DFT results

| Formula | Symmetry | System | Method | Volume [Å³ per atom] | experiment |
|---|---|---|---|---|---|
| C6H4ClNO2 | P1 | at 1 GPa | rVV10 | 10.3 | C6H4ClNO2 (P1) at ambient pressure: volume = 11.08 Å³/atom (90 K, diffraction) |
| MoN | P6$_3$/mmc, hexagonal | ε_[0001] = +1%, uniaxial | r2SCAN+D3(BJ) | 9.9 | unstrained MoN (P63mc): volume = 10.01 Å³/atom (diffraction) |
| Ga$_3$Al$_2$As$_4$Sb | R3m, rhombohedral | - | PET-OMAD-S (machine-learned potential) | 23.9 | - |
| Zr$_2$Mo$_3$Cr | R$\bar{3}$m, rhombohedral | - | HSEsol+SOC | 16.9 | - |
| HfVZnGa | F222 | - | HSE06 | 15.9 | - |
| SnBr$_4$ | I$\bar{4}$2m, tetragonal | - | PET-OMat-S+D3(BJ) (machine-learned potential) | 36.8 | SnBr4 (P21/c): volume = 38.96 Å³/atom (diffraction) |
| Cd$_2$Zn$_3$SSe$_4$ | R3m, rhombohedral | biaxially strained by -4.5% in the (11$\bar{2}$0) plane | Stillinger-Weber (force field) | 22.7 | - |
| Ta$_2$V | I4/mmm, tetragonal | - | MS-PBEl | 16.3 | - |
| CsFeF$_6$ | R$\bar{3}$m, rhombohedral | - | r2SCAN+rVV10 | 16.4 | - |
| ZrTiSi$_2$ | P2$_1$/m, monoclinic | - | r2SCAN+rVV10 | 16.2 | - |
| TaTiMo$_{10}$ | P$\bar{1}$, triclinic | - | PBEsol | 15.5 | - |
| Li$_2$TeBr$_6$ | P$\bar{3}$1m, trigonal | - | LDA | 25.2 | - |